Task: estimate the MACE-MPA-0 (machine-learned potential) result for In2YAlN4 (I-4) (remark: without LO-TO splitting).
Answer: ω_max(Γ) 610 1/cm

Q: What does GGA-PBE give for a free-standing 2D crystal of BiSb3Se6?
A: The electron band mass is 0.12 m₀.

Task: estimate the GGA-PBE result for Fe3Co (R-3m, rhombohedral) (uniaxially strained by -0.5% along [11-20]).
Answer: lattice parameter c 24.24 Å, crystal density 8.743 g/cc, nearest-neighbor distance averaged over all atoms 2.462 Å, shortest Co–neighbor distance in the first coordination shell 2.471 Å, longest Co–X distance (X = first-shell neighbor) 2.493 Å and mean lateral strain ε_lat 0.119 %

Task: estimate the revTPSS result for LiLaPbP2 (Pmmm) (+1.5% uniaxial strain along [100]).
Answer: calculated E_gap 0.00 eV

Q: What does GGA-PBEsol give for TaNbO5 (P2/m) (+1.5% biaxial strain in the (001) plane, other dimensions held) (remark: doubtful)?
A: The direction-averaged hole mass m_h (harmonic mean) is 2.121 m₀.

Q: What does HSE give for MnIn2O4 (Fd-3m) (+1.5% biaxial strain in the (001) plane, other dimensions held)?
A: The calculated min. direct gap is 2.086 eV and the largest local magnetic moment (spin contribution) is 4.195 Bohr magnetons.

Task: estimate the rSCAN result for In2PSb (R-3m, rhombohedral).
Answer: near-Fermi-level density of states (DOS, window half-width ≈ 0.2 eV) 0.453 states/eV per atom and average Fermi velocity 8.062 10⁵ m/s

Task: estimate the r²SCAN+rVV10 result for HfZrN2 (P4/mmm).
Answer: average volume per atom 11.7 Å^3/atom

Task: estimate the HSE result for HfO2 (Pca21).
Answer: calculated min. direct gap 6.240 eV
Measurements on HfO2 (monoclinic, P21/c) find a smallest direct gap of 5.61 eV (powder, 300 K, diffuse reflectance).

Q: What does LCBOP (force field) give for C (Fd-3m) (-1% biaxial strain in the (001) plane)?
A: The strain-induced change in total energy is 4.166 meV/atom and the ⟨σ_∥⟩ (tension positive) is -11.90 GPa.

Q: What does r²SCAN give for klockmannite copper(II) selenide (+0.75% isotropic strain within the (0001) plane)?
A: The ε_⊥ (normal to the (0001) plane) is -0.291 %.

Task: estimate the GGA-PBEsol result for zinc silicon nitride (P3m1, trigonal) (+0.75% isotropic strain within the (0001) plane).
Answer: calculated E_gap 0.65 eV

Q: What does GGA-PBEsol give for AlBN2 (R3m, rhombohedral) (+2% isotropic strain within the (0001) plane) (remark: without LO-TO splitting)?
A: The ω_max(Γ) is 1018 1/cm.

Task: estimate the GW (G₀W₀@PBEsol) result for A-type Y2O3 (P-3m1).
Answer: calculated E_gap 5.91 eV
As measured, Y2O3 (Ia-3) has an optical gap of 5.61 eV (polycrystal, Tauc analysis of the UV absorption edge).

Q: What does r²SCAN give for SiGe3 (P3m1, trigonal)?
A: The average volume per atom is 22.0 Å^3/atom.

Q: What does GGA-PBE give for gamma-Li3AsO4 (Pnma) (-1.5% biaxial strain in the (001) plane)?
A: The average volume per atom is 10.9 Å^3/atom.

Q: What does r²SCAN give for Mg4TeSe3 (R3m, rhombohedral) (-3% isotropic strain within the (0001) plane)?
A: The direction-averaged hole mass m_h (harmonic mean) is 0.488 m₀.

Q: What does GW (G₀W₀@PBE) give for strontium titanate (Amm2, orthorhombic)?
A: The calculated E_gap is 3.57 eV.
Measurements on SrTiO3 (cubic perovskite, Pm-3m) find a band gap of 3.2 eV.

Q: What does GGA-PBEsol give for a free-standing 2D crystal of antimony trisulfide (+1.5% equibiaxial in-plane strain)?
A: The nearest-neighbor distance averaged over all atoms is 2.503 Å, the height difference Δz between the highest and lowest atoms is 4.826 Å, the shortest Sb–neighbor distance in the first coordination shell is 2.425 Å and the longest Sb–X distance (X = first-shell neighbor) is 2.899 Å.

Task: estimate the GGA-PBEsol result for InGaAl4N6 (Cm, monoclinic).
Answer: cell length a 11.69 Å, unit-cell edge length b 3.186 Å, lattice parameter c 7.586 Å, crystal density 4.581 g/cc, nearest-neighbor distance averaged over all atoms 1.914 Å and cell angle beta (conventional cell) 104.9 deg

Q: What does PW91 give for V6BiN2 (P312, trigonal)?
A: The average volume per atom is 14.0 Å^3/atom.

Task: estimate the GGA-PBE result for InGaAl4Sb6 (P3m1, trigonal).
Answer: Hill-averaged shear modulus G_H 26.91 GPa, Young's modulus (Voigt–Reuss–Hill average) 67.66 GPa, elastic stiffness coefficient c11 86.82 GPa, elastic stiffness coefficient c12 28.81 GPa and elastic stiffness coefficient c13 23.55 GPa

Task: estimate the GGA-PBEsol result for NaFeSn2O6 (C2/c) (-0.8% biaxial strain in the (001) plane) (remark: not the ground state).
Answer: average volume per atom 13.8 Å^3/atom

Q: What does GW (G₀W₀@PBE) give for c-boron phosphide?
A: The calculated min. direct gap is 4.324 eV.
Measurements on BP (F-43m) find a smallest direct gap of 4.25 eV (film, photo- and electroreflectance).